C<sub>4</sub>N<sub>4</sub>S<sub>3</sub> (P2<sub>1</sub>/m, No. 11)
functional: diffusion Monte Carlo on cohesion (with LDA's fixed nodes, against r2SCAN+rVV10)
change in cohesive energy on going from DFT to diffusion QMC: -0.19 eV per atom

MgIn<sub>2</sub>C<sub>2</sub> (P-3m1, No. 164)
functional: DFT-r2SCAN
atomic volume: 15.3 Å^3/atom

Y<sub>3</sub>Ni<sub>6</sub>Ga<sub>2</sub> (Im-3m, No. 229)
functional: DFT-r2SCAN
atomic volume: 15.8 Å^3/atom

V<sub>3</sub>BO<sub>6</sub> (Pnma, No. 62)
functional: r2SCAN+U+rVV10
bulk modulus K: 204 GPa

(10-11)-oriented hexagonal tantalum disilicide surface
functional: DFT-r2SCAN
surface formation energy: 1.99 J m⁻²

CaCo<sub>2</sub>Ga<sub>3</sub> (Cmcm, No. 63)
functional: DFT-r2SCAN
net magnetic moment μ: 0.00 μB/atom

Sc2GeSe (R-3m)
functional: DFT-r2SCAN
net magnetic moment μ: 0.00 μB/atom

mcbirneyite (copper(II) orthovanadate)
functional: r2SCAN+U
theoretical density: 4.50 g/cc
signed distance to the hull of all other phases (positive above): 6 meV atom⁻¹
lab value: density = 4.5 g/cm³ (mcbirneyite, calculated from X-ray cell)

ordered In<sub>0.25</sub>Ga<sub>1.75</sub>O<sub>3</sub> (P-1, No. 2)
functional: r2SCANh
formation energy from the elements: -2.07 eV per atom

CaIn2SnN4 (I-42m)
functional: DFT-r2SCAN
formation energy from the elements: -0.30 eV per atom

(010)-oriented NaBiO<sub>2</sub> surface (C2/c, No. 15)
functional: DFT-r2SCAN
surface formation energy: 0.22 J m⁻²

Cs<sub>3</sub>SiF<sub>7</sub> (P4/mbm, No. 127)
functional: DFT-r2SCAN
atomic volume: 19.1 Å^3/atom
lab value: volume = 19.35 Å³/atom (diffraction)